* TiCaGeO5 (space group C2/c, monoclinic), chlorine dopant on an oxygen site (next to 1 Ge), on 1 of 20 sublattice sites: r²SCAN lattice parameter a 6.681 Å, unit-cell parameter b 9.050 Å, c-axis lattice parameter 7.198 Å, average distance from the dopant site to its nearest neighbor 2.173 Å, atomic volume change ΔΩ/Ω0 3.253 %
* Pt3Li4Si (space group R32, rhombohedral), germanium dopant on a silicon site, on 1 of 4 sublattice sites: r²SCAN lattice parameter a 6.945 Å, c-axis lattice parameter 16.36 Å, average nearest-neighbor distance at the 10-coordinate dopant site 2.602 Å, atomic volume change ΔΩ/Ω0 0.882 %
* NiPdP (space group P4/nmm, tetragonal): r²SCAN lattice parameter a 3.631 Å, c-axis lattice parameter 5.839 Å, density ρ 8.459 g/cm³, mean NN distance 2.275 Å, shortest interatomic distance 2.258 Å
* Ni4Co2FeMn (space group P-4m2, tetragonal), gold dopant on a nickel site (next to 4 Co, 2 Fe, 2 Mn and 4 Ni), on 1 of 16 sublattice sites: r²SCAN lattice parameter a 3.573 Å, c-axis lattice parameter 7.095 Å, average nearest-neighbor distance at the 12-coordinate dopant site 2.588 Å, atomic volume change ΔΩ/Ω0 2.350 %
* Ge6SSeTe4 (space group P3m1, trigonal), phosphorus dopant on a sulfur site, on 1 of 4 sublattice sites: r2SCAN+rVV10 lattice parameter a 4.035 Å, c-axis lattice parameter 21.49 Å, average nearest-neighbor distance at the 3-coordinate dopant site 2.532 Å, atomic volume change ΔΩ/Ω0 -0.642 %
* In3PdSc4 (space group P4/mmm, tetragonal), tungsten dopant on a scandium site (12-fold site), 12.5% W doping: r²SCAN lattice parameter a 3.212 Å, c-axis lattice parameter 15.89 Å, average nearest-neighbor distance at the 12-coordinate dopant site 3.083 Å, atomic volume change ΔΩ/Ω0 -3.682 %
* InSb2Se3 (space group P-3m1, trigonal), lead dopant on an antimony site (3-fold site), on 1 of 12 sublattice sites: r2SCAN+D3(BJ) lattice parameter a 4.045 Å, average nearest-neighbor distance at the 3-coordinate dopant site 2.974 Å, atomic volume change ΔΩ/Ω0 -0.398 %
* NiPt2Ta (space group Pmmn, orthorhombic): r²SCAN lattice parameter a 4.439 Å, unit-cell parameter b 5.433 Å, c-axis lattice parameter 4.802 Å, density ρ 18.06 g/cm³, mean NN distance 2.675 Å, shortest interatomic distance 2.667 Å
* Al2Ga3In3Sb8 (space group Cm, monoclinic): r²SCAN lattice parameter a 7.716 Å, unit-cell parameter b 4.456 Å, c-axis lattice parameter 29.28 Å
* WCoGe (space group P31m): r²SCAN lattice parameter a 6.022 Å, c-axis lattice parameter 3.824 Å
* Mn2BaGe2 (space group I4/mmm, tetragonal): GGA-PBEsol lattice parameter a 4.025 Å, c-axis lattice parameter 12.45 Å, density ρ 6.464 g/cm³, mean NN distance 2.591 Å, shortest interatomic distance 2.394 Å; vs observed: a = 4.473, c = 10.98 Å (270 K, neutron powder diffraction)
* ZrSnTeS3, Bi substituting for S (site 1 of 3) in a sheet, 1 in 18: r²SCAN lattice parameter a 3.790 Å, unit-cell parameter b 6.740 Å, z_max − z_min of the atomic positions 4.348 Å, relative change in area per atom 3.589 %
* AlRh6Zr (space group P4/mmm, tetragonal): r²SCAN lattice parameter a 5.488 Å, c-axis lattice parameter 3.850 Å, density ρ 10.54 g/cm³, mean NN distance 2.683 Å, mean nearest-neighbour (NN) distance of aluminum for a coordination number of 12 2.703 Å
* W3TaTi2N6 (space group Pmm2, orthorhombic): r²SCAN lattice parameter a 2.881 Å, unit-cell parameter b 8.435 Å, c-axis lattice parameter 4.983 Å
* A15 PtMo3 (space group Pm-3n, cubic), zinc dopant on a molybdenum site, on 1 of 24 sublattice sites: r²SCAN lattice parameter a 4.982 Å, average nearest-neighbor distance at the 14-coordinate dopant site 2.885 Å, atomic volume change ΔΩ/Ω0 -0.188 %
* Pt8YLa3 (space group Cm, monoclinic): r²SCAN lattice parameter a 9.530 Å, unit-cell parameter b 5.501 Å, c-axis lattice parameter 9.527 Å
* In4TlI5 (space group C2/m, monoclinic): r²SCAN lattice parameter a 8.565 Å, unit-cell parameter b 4.948 Å, c-axis lattice parameter 20.37 Å
* MgAl2O4 (magnesium aluminate) (space group I41/amd, tetragonal), phosphorus dopant on an aluminum site, on 1 of 8 sublattice sites: HSE lattice parameter a 5.783 Å, c-axis lattice parameter 8.166 Å, average nearest-neighbor distance at the 6-coordinate dopant site 2.077 Å, atomic volume change ΔΩ/Ω0 3.575 %
* SnMg2SiN4 (space group I-42m, tetragonal), aluminum dopant on a silicon site, on 1 of 5 sublattice sites: r²SCAN lattice parameter a 4.517 Å, c-axis lattice parameter 9.577 Å, average nearest-neighbor distance at the 4-coordinate dopant site 1.887 Å, atomic volume change ΔΩ/Ω0 1.235 %
* AlNiLa (space group P21/c, monoclinic), cadmium dopant on an aluminum site, on 1 of 8 sublattice sites: r²SCAN lattice parameter a 6.018 Å, unit-cell parameter b 6.439 Å, c-axis lattice parameter 8.289 Å, average nearest-neighbor distance at the 3-coordinate dopant site 2.591 Å, atomic volume change ΔΩ/Ω0 1.321 %
* SiO2 (space group P21/c), Ge substituting for Si (site 3 of 4), 1 in 16: r²SCAN lattice parameter a 8.832 Å, unit-cell parameter b 7.924 Å, c-axis lattice parameter 8.833 Å, average nearest-neighbor distance at the 4-coordinate dopant site 1.729 Å, atomic volume change ΔΩ/Ω0 0.329 %
* Co6Pt2Ni (space group C2/m): GGA-PBEsol lattice parameter a 10.74 Å, unit-cell parameter b 3.579 Å, c-axis lattice parameter 5.695 Å, density ρ 12.83 g/cm³, mean NN distance 2.445 Å, conventional unit-cell parameter β 108.3 deg
* Mo2Se3Te, arsenic dopant on a selenium site (site 2 of 3) in a sheet, on 1 of 18 sublattice sites: r²SCAN lattice parameter a 3.377 Å, unit-cell parameter b 5.834 Å, z_max − z_min of the atomic positions 3.544 Å, average nearest-neighbor distance at the 3-coordinate dopant site 2.560 Å, relative change in area per atom -0.160 %
* NiPd3Ge4 (space group Pm, monoclinic): r²SCAN lattice parameter a 5.710 Å, unit-cell parameter b 3.503 Å, c-axis lattice parameter 6.179 Å
* AlInZr2 (space group I4/mmm, tetragonal): r²SCAN lattice parameter a 4.358 Å, c-axis lattice parameter 8.683 Å
* MoTiSi3C5 (space group P3m1, trigonal), niobium dopant on a molybdenum site, on 1 of 4 sublattice sites: r²SCAN lattice parameter a 3.146 Å, c-axis lattice parameter 13.39 Å, average nearest-neighbor distance at the 4-coordinate dopant site 2.127 Å, atomic volume change ΔΩ/Ω0 0.580 %
* Al5AgTi2 (space group P4/mmm, tetragonal): r²SCAN lattice parameter a 4.020 Å, c-axis lattice parameter 7.805 Å
* Sb4Te3 (space group Cm, monoclinic): GGA-PBEsol lattice parameter a 14.88 Å, unit-cell parameter b 8.625 Å, c-axis lattice parameter 14.38 Å
* ZnO (zinc oxide): r²SCAN lattice parameter a 3.235 Å, c-axis lattice parameter 5.211 Å, density ρ 5.721 g/cm³, mean NN distance 1.970 Å, mean nearest-neighbour (NN) distance of zinc for a coordination number of 4 1.972 Å; vs observed: a = 3.249, c = 5.207 Å (wurtzite, 300 K), density = 5.6 g/cm³ (zincite, synthetic)
* Y6As3TeS2 (space group C2/m): r²SCAN lattice parameter a 17.83 Å, unit-cell parameter b 4.092 Å, c-axis lattice parameter 8.220 Å
* NiSc2 (space group Fd-3m, cubic): r²SCAN lattice parameter a 12.06 Å; vs observed: a = 12.12 Å (Ti2Ni type)
* AlGa2CuSr (space group I-4m2, tetragonal), germanium dopant on a gallium site, on 1 of 10 sublattice sites: r²SCAN lattice parameter a 4.239 Å, c-axis lattice parameter 10.95 Å, average nearest-neighbor distance at the 5-coordinate dopant site 2.582 Å, atomic volume change ΔΩ/Ω0 -0.222 %